Simulation summary

Calculations on FeCoPtNi (Pmmm, #47) with PET-OMat-S (machine-learned potential) yield a bulk modulus B0 of 179 GPa. Calculations on K3Ca2SbO6 (Fddd) with MACE-MPA-0+D3(BJ) (machine-learned potential) yield a bulk modulus B0 of 78 GPa. Calculations on Mg4HfN4 (P-43m, #215) with GGA-PBEsol yield a bulk modulus B0 of 137 GPa. With rigid-ion Morse (force field), we obtain for SnGe2TiO8 (Cmm2, #35) a bulk modulus B0 of 249 GPa. With PET-OMAD-S (machine-learned potential), we obtain for LuIn3 (Pm-3m, #221) (lattice parameters set to LaIn3 values) a bulk modulus B0 of 36 GPa. With r²SCAN, we obtain for chalcopyrite lithium gallium telluride (I-42d, #122) a bulk modulus B0 of 30 GPa. With PET-MAD-S 1.6 (machine-learned potential), we obtain for ordered Hf0.25Zr0.75N (C2/m, #12) a bulk modulus B0 of 210 GPa. With r2SCAN+rVV10, we obtain for ordered In0.5Ga0.5As (Amm2, #38) a bulk modulus B0 of 66 GPa. With LDA, we obtain for ordered HgS0.5Se0.5 (R3m, #160) a bulk modulus B0 of 62 GPa. With GGA-PBE, we obtain for fcc cobalt a bulk modulus B0 of 211 GPa. In the lab, it shows a bulk modulus of 182 GPa (300 K). With GGA-PBEsol, we obtain for Cr2In (I4/mmm, #139) a bulk modulus B0 of 177 GPa. With PET-MAD-S 1.6 (machine-learned potential), we obtain for Tl2As2TiS6 (P-3, #147) a bulk modulus B0 of 31 GPa.